Computed values

Experimentally, PdTe (P63/mmc) has a band gap of 0 eV (a metal, no gap). Within HSE, hexagonal PdTe is found to have a calculated band gap of 0.00 eV.
Within HSE, AuPd₂Rh [R3̄m] is found to have a calculated band gap of 0.00 eV.